crystal, space group, case, theory, remark, result, lab value
monoclinic Ca4PCl5, "C2/m, No. 12", -, HSE06, -, calculated lowest direct bandgap 2.928 eV; Voigt–Reuss–Hill shear modulus 13.60 GPa; Hill-averaged Young's modulus 33.95 GPa; Poisson's ratio (Hill) 0.248; vL (polycrystal) 4.314 km/s; polycrystalline shear wave velocity 2.496 km/s, -
rhombohedral lanthanum orthoferrite, -, -, r2SCAN+SOC, -, net magnetization 0.98 μB/atom, "LaFeO3 (orthorhombic perovskite, Pnma): saturation moment per atom 0.0088 μB (single crystal, in a saturating field, weak ferromagnetic moment of canted antiferromagnet)"
tetragonal CaAu4ZnIn, "I-4m2, No. 119", -, r2SCAN, -, volume per atom 19.4 A^3/atom, -
tetragonal Ca2ZnPtN, "P4/mmm, No. 123", -, optB88-vdW, -, "near-Fermi-level density of states (DOS, window half-width ≈ 0.2 eV) 0.436 states/eV per atom", -
Pt7Cu, Fm-3m, -, EAM (force field), -, volume per atom 14.5 A^3/atom, volume 14.77 Å³/atom (diffraction)
tetragonal AgAl2AsSe2, "I-4m2, No. 119", -, PET-OMAD-S (machine-learned potential), -, single-crystal elastic constant C44 29.02 GPa; Poisson's ratio (Hill) 0.330; vL (polycrystal) 4.530 km/s; polycrystalline shear wave velocity 2.284 km/s; ΘD (elastic) 265.5 K, -
monoclinic KLa2RuO6, "C2/m, No. 12", -, HSEsol, not the ground state; without LO-TO splitting, highest phonon wavenumber at q = 0 (without LO–TO splitting) 725 cm^-1, -
SrMgZnGa2, I-4m2, +1.5% biaxial strain in the (110) plane, PET-MAD-S 1.6 (machine-learned potential), -, lowest Γ-point phonon frequency excluding acoustic modes (imaginary reported as negative) 90.97 cm^-1, -